Calculated properties

crystal	symmetry	case	theory	result	experimental value
B2 LuIr	No. 221	(001) plane strained biaxially by -0.5%	PET-OMat-S (machine-learned potential)	cell volume per atom 18.8 A^3/atom	unstrained LuIr (Pm-3m): volume = 18.50 Å³/atom (diffraction)
SnSi3Ge4	No. 1	42% unlike-species pairs, Cm ordering	r²SCAN	unit-cell parameter a 4.002 Å; length of lattice vector b 6.934 Å; cell parameter along the c axis 7.726 Å; crystal density 4.460 g/cm³; ⟨d_NN⟩ 2.426 Å	-
La2Si2O7	No. 227	-	MACE-MPA-0+D3(BJ) (machine-learned potential)	formation energy from the elements -3.14 eV atom⁻¹	-
inverse perovskite La3InN	-	-	GGA-PBE	crystal density 6.676 g/cm³; ⟨d_NN⟩ 2.782 Å; unit-cell parameter a 5.139 Å; mean bond length between the N site and its 6 nearest neighbours 2.569 Å	density = 6.821 g/cm³ (cubic, calculated from X-ray lattice parameter), a = 5.129 Å (powder X-ray diffraction)